Calculated properties

| crystal | symmetry | case | functional | remark | result | measured |
|---|---|---|---|---|---|---|
| BaFe₂ZrO₆ | P4/mmm, #123 | - | rigid-ion Morse (force field) | without LO-TO splitting | maximum zone-center phonon frequency (no LO-TO splitting) 881 1/cm | - |
| Laves phase KBi₂ | - | - | PBE | doubtful | DOS within ~0.2 eV of EF 0.624 states/eV per atom | - |
| CSi₃ | R3m, #160 | - | PBE | - | DOS within ~0.2 eV of EF 0.190 states/eV per atom; mean Fermi velocity ⟨vF⟩ 6.524 10⁵ m/s | - |
| Mn₂SbBr | R3m, #160 | - | rev-vdW-DF2 | - | formation energy 0.02 eV/atom | - |
| WMoTe4 | P-6m2 | +3% biaxial strain in the (0001) plane | rev-vdW-DF2 | doubtful | hole effective mass (harmonic mean over directions) 1.096 mₑ; strain energy Es 20.20 meV/atom | - |
| ordered In₀.₅Ga₀.₅P | P3m1, #156 | under biaxial strain of +1.6% in the (0001) plane, other dimensions fixed | GW (G0W0 from LDA) | - | theoretical electronic band gap 0.84 eV | unstrained In0.5Ga0.5P (alloy, F-43m): band gap 1.9 eV (295 K) |
| Eu2GaAl3 | R-3m | -2.25% biaxial strain in the (0001) plane, other dimensions held | PBEsol | doubtful | DOS within ~0.2 eV of EF 1.154 states/eV per atom; spin polarisation in the vicinity of the Fermi level 65.48 % | - |
| AlN (aluminium nitride) | Fm3̄m, #225 | pressurized to 1.5 GPa | GW (G0W0 from PBE) | - | theoretical electronic band gap 6.15 eV | AlN (hexagonal) at ambient pressure: band gap 6.2 eV (300 K, direct) |